Computed values

Q: What does DFT (PBE) give for zincblende magnesium telluride (P = 3 GPa)?
A: The lattice parameter along the a axis is 6.347 Å, the mass density is 3.946 g cm⁻³ and the mean nearest-neighbour distance is 2.748 Å.
When MgTe (wurtzite, P63mc) at ambient pressure is measured, the density is 3.85 g/cm³. When MgTe (zincblende, F-43m) at ambient pressure is measured, a = 6.42 Å.

Q: What does DFT (PBE) give for SrPbZr2O6 (space group Pmm2, No. 25) ((010) biaxial strain, ε = +1.6%)?
A: The lattice parameter along the a axis is 4.213 Å, the lattice parameter b is 8.242 Å, the lattice parameter c is 4.332 Å, the mass density is 6.328 g cm⁻³, the mean nearest-neighbour distance is 2.154 Å and the shortest center-to-vertex distance in the O coordination polyhedron is 1.978 Å.

Q: What does r2SCAN meta-GGA give for Ba4Bi3 (space group I-43d)?
A: The lattice parameter along the a axis is 10.67 Å, the mass density is 6.434 g cm⁻³, the mean nearest-neighbour distance is 3.572 Å, the shortest center-to-vertex distance in the Ba coordination polyhedron is 3.572 Å and the distance from Ba to its farthest first-shell neighbor is 4.090 Å.
Experimentally, it has a = 10.55 Å (single crystal, single-crystal X-ray diffraction).

Q: What does DFT (PBE) give for Ag4CuNiSn2 (space group Pm, No. 6) ((100) biaxial strain, ε = +2.4%)?
A: The lattice parameter along the a axis is 5.089 Å, the lattice parameter b is 4.719 Å, the lattice parameter c is 5.968 Å, the mass density is 9.173 g cm⁻³, the mean nearest-neighbour distance is 2.767 Å and the shortest center-to-vertex distance in the Ni coordination polyhedron is 2.709 Å.

Task: estimate the DFT (PBE) result for Pt5HgP (space group P4/mmm, No. 123).
Answer: lattice parameter along the a axis 3.970 Å, lattice parameter c 7.241 Å, mass density 17.56 g cm⁻³, mean nearest-neighbour distance 2.548 Å, shortest center-to-vertex distance in the Pt coordination polyhedron 2.445 Å and distance from Pt to its farthest first-shell neighbor 2.958 Å

Q: What does DFT (PBEsol) give for BaPbZr2O6 (space group Pmm2, No. 25) (uniaxially strained by +1.6% along [001])?
A: The lattice parameter along the a axis is 4.148 Å, the lattice parameter b is 8.290 Å, the lattice parameter c is 4.269 Å, the mass density is 7.046 g cm⁻³, the mean nearest-neighbour distance is 2.173 Å and the shortest center-to-vertex distance in the Zr coordination polyhedron is 2.007 Å.

Q: What does r2SCAN meta-GGA give for NiAl5 (space group C2/m, No. 12) ((001) biaxial strain, ε = +4.5%)?
A: The lattice parameter along the a axis is 4.915 Å, the lattice parameter b is 8.665 Å, the lattice parameter c is 4.582 Å, the mass density is 3.526 g cm⁻³, the mean nearest-neighbour distance is 2.679 Å and the shortest center-to-vertex distance in the Ni coordination polyhedron is 2.658 Å.

Task: estimate the DFT (PBEsol) result for ordered Ge0.7Si0.3 (space group R3m, No. 160).
Answer: lattice parameter along the a axis 3.965 Å, lattice parameter c 48.56 Å, mass density 4.466 g cm⁻³, mean nearest-neighbour distance 2.417 Å, shortest center-to-vertex distance in the Si coordination polyhedron 2.402 Å and distance from Si to its farthest first-shell neighbor 2.419 Å

Q: What does DFT (PBEsol) give for Ga3AlP3As (space group R3m) (+3% biaxial strain in the (0001) plane)?
A: The lattice parameter along the a axis is 4.004 Å, the lattice parameter c is 37.60 Å, the mass density is 3.855 g cm⁻³, the mean nearest-neighbour distance is 2.381 Å, the shortest center-to-vertex distance in the As coordination polyhedron is 2.452 Å and the distance from As to its farthest first-shell neighbor is 2.454 Å.

Q: What does DFT (PBEsol) give for wolframite-type scandium tantalate ((001) biaxial strain, ε = -1.5%)?
A: The lattice parameter along the a axis is 4.725 Å, the lattice parameter b is 5.585 Å, the lattice parameter c is 5.159 Å, the mass density is 7.074 g cm⁻³, the mean nearest-neighbour distance is 1.946 Å and the shortest center-to-vertex distance in the Sc coordination polyhedron is 2.058 Å.

Task: estimate the DFT (PBEsol) result for FeCoSn2 (space group P6/mmm, No. 191).
Answer: lattice parameter along the a axis 5.208 Å, lattice parameter c 8.564 Å, mass density 8.723 g cm⁻³ and mean nearest-neighbour distance 2.581 Å

Q: What does DFT (PBE) give for monoclinic sodium hydroxide (uniaxially strained by -1% along [100])?
A: The lattice parameter along the a axis is 3.402 Å, the lattice parameter b is 3.428 Å, the lattice parameter c is 5.990 Å, the mass density is 1.981 g cm⁻³, the mean nearest-neighbour distance is 1.427 Å and the shortest center-to-vertex distance in the Na coordination polyhedron is 2.335 Å.
As measured, unstrained NaOH (Cmcm) has a density of 2.03 g/cm³.